Computed values

PtS-type PtO by r2SCAN meta-GGA → ρ_calc 13.61 g/cm³, cohesive energy of the solid 4.66 eV per atom, electronic density of states at the Fermi level N(E_F) 0.123 per eV per atom [experiment: density = 14.1 g/cm³ (tetragonal, 298 K)]
Cs2SrPbF6 (space group I4/m) by HSE06 hybrid DFT → computed band gap 6.23 eV
δ-Cd(IO3)2 by r2SCAN+D4 → lowest zone-centre optical mode frequency 38 cm⁻¹, maximum zone-center phonon frequency with LO-TO splitting 794 cm⁻¹, minimum principal static dielectric constant ε_s,min 9.66
kesterite Cu2CdGeS4 (space group I-4) by r2SCAN meta-GGA → binding energy of the lowest excitonic state corrected for screening by lattice polarisation 0.0120 eV, radius of the lowest excitonic state with phonon screening 53.3 Å, fraction of the lowest exciton's binding energy lost to lattice screening 36 %, ħω_ph at 90% of cumulative ionic screening 46 meV
rock-salt BaSe by r2SCAN+rVV10 → cell volume per atom 36.1 Å^3/atom [experiment: volume = 35.94 Å³/atom (diffraction)]
LiFe2P2 (space group I4/mmm) by r2SCAN meta-GGA → maximum local moment m_max 0.86 μB, volume magnetization μ_0M 0.31 T, absolute value of the spin polarization at E_F 6 %, ferromagnetic stabilization energy relative to the lowest competing magnetic order 5 meV per magnetic atom
Mg4HgO5 (space group R-3m) by HSE06 hybrid DFT → computed band gap 2.57 eV
K4LiNb3O10 (space group Cm) by r2SCAN meta-GGA → E_f -2.54 eV per atom
AgCu3TiSe4 (space group P-43m), temperature: 600, doping: 21 by a relaxation time of 10 fs in r2SCAN with spin-orbit coupling → doping-optimized n-type power factor at 600 K for a 10 fs scattering time 32.7 μW/(cm K²), p-type PF_max (600 K, τ = 10 fs) 48.6 μW/(cm K²)
La3Ge3I2 (space group C2/m) by r2SCAN+rVV10 → max. plasma freq. 2.65 eV, ratio of the highest to the intermediate plasma energy ħω_p 2.1
Cs4CdC16 (space group P-3m1), wavelength: 633, thickness: 10 by DFT (PBEsol) → reflectance difference between polarizations at 633 nm 33 points, a* − b* 24
CuBr-IV by r2SCAN+D4 → cell volume per atom 21.6 Å^3/atom [experiment: CuBr (F-43m): volume = 23.09 Å³/atom (diffraction)]
BiSeI (space group Pnma) by HSE06 hybrid DFT → computed direct gap E_g^dir 1.73 eV [experiment: BiSeI (Pnma): smallest direct gap = 1.39 eV (film, room-temperature photoluminescence peak)]
NaHgVO4 (space group Cmcm) by HSE06 hybrid DFT → computed band gap 3.84 eV
B2 YRh (space group Pm-3m) by r2SCAN meta-GGA → ρ_calc 7.98 g/cm³, decomposition energy ΔE_d (compound minus competing phases) -80 meV atom⁻¹, cohesive energy of the solid 5.65 eV per atom, electronic density of states at the Fermi level N(E_F) 0.43 per eV per atom
Na2InSn (space group P-6m2) by r2SCAN+rVV10, for the best-conducting or the mean polarisation → lowest plasmon resonance energy (max-conductivity or avg. polarization) 10.64 eV
CsHfS2 (space group R-3m), wavelength: 633, thickness: 10 by PBE, for the best-conducting or the mean polarisation → interband onset energy (interband ε₂ = 1, best-conducting or average polarisation) 1.12 eV
Rb7CaLu6F27 (space group Imm2) by HSE06 hybrid DFT → computed band gap 6.01 eV
Ba3Zn2As2O2 (space group R-3m) by derived from G₀W₀@r2SCAN (with r2SCAN's spin-orbit coupling added) → computed absolute offset from 1.7 eV of the G₀W₀ energy gap E_g including spin-orbit interaction 0.18 eV
PdAg2Cd (space group I4/mmm) by DFT (PBEsol) → phonon contribution to the resistivity at room temperature along the best-conducting axis 2.70 uOhm cm, maximum-to-minimum directional resistivity ratio 1.05, ρ_ph(77 K) from Ziman's resistivity formula 0.54 uOhm cm, phonon-limited temperature coefficient of resistivity α (300 K) 0.35 % per K, electron mean free time in the Drude model at room temperature 27.6 fs, Drude plasma frequency ω_p from PBEsol 7.97 eV
Chevrel-phase YMo6S8 (space group R-3) by r2SCAN meta-GGA → cell volume per atom 18.2 Å^3/atom
Y2ReOs3 (space group P63/mmc) by r2SCAN meta-GGA → ρ_calc 14.35 g/cm³, decomposition energy ΔE_d (compound minus competing phases) 0 meV atom⁻¹, cohesive energy of the solid 7.00 eV per atom, electronic density of states at the Fermi level N(E_F) 1.00 per eV per atom
LiLaBr4 (space group I41/a) by r2SCAN+rVV10 → ρ_calc 4.45 g/cm³, decomposition energy ΔE_d (compound minus competing phases) 27 meV atom⁻¹, cohesive energy of the solid 4.05 eV per atom
LuY2ScCl6 (space group Cm) by HSE06 hybrid DFT → computed band gap 1.29 eV
Rb2PdPt2Te4 (space group Fmmm) by evGW0 → computed band gap 1.20 eV
TlNbOF4 (space group C2) by r2SCAN+rVV10 → ρ_calc 5.95 g/cm³, cohesive energy of the solid 5.17 eV per atom
RhIrO4 (space group P21/c), wavelength: 633, thickness: 200 by PBEsol, for the best-conducting or the mean polarisation (remark: above a zero of ε1 at 1.31 eV that is too damped to count) → lowest plasmon resonance energy (max-conductivity or avg. polarization) 9.40 eV
Ta8Ni8GeSi7 (space group Pm) by r2SCAN meta-GGA → ρ_calc 11.09 g/cm³, decomposition energy ΔE_d (compound minus competing phases) 218 meV atom⁻¹, cohesive energy of the solid 6.19 eV per atom, electronic density of states at the Fermi level N(E_F) 0.52 per eV per atom
AlSiTe3 (space group P-31m) by r2SCAN+D4, averaged at 300 K → average effective mass of holes 0.56 m_0
edgarbaileyite (Hg6Si2O7) by r2SCAN meta-GGA → min[E_VB1(k) − E_VB2(k)] for the top two valence bands near the VBM 0.96 eV, minimum interband spacing to the next-higher band over near-edge electron states 0.81 eV
Mn2In2O7 (space group Fd-3m) by r2SCAN meta-GGA → minimum directional electron effective mass 0.42 m_0, maximum directional electron effective mass 0.42 m_0, electron effective mass for density of states calculations 0.26 m_0, energy separation to the next conduction band at the CBM 0.90 eV, minimum interband spacing to the next-higher band over near-edge electron states 0.84 eV, energy separation between the CBM and the opposite-spin conduction band edge 0.89 eV
LiCaN (space group Pnma) by r2SCAN meta-GGA → cell volume per atom 14.1 Å^3/atom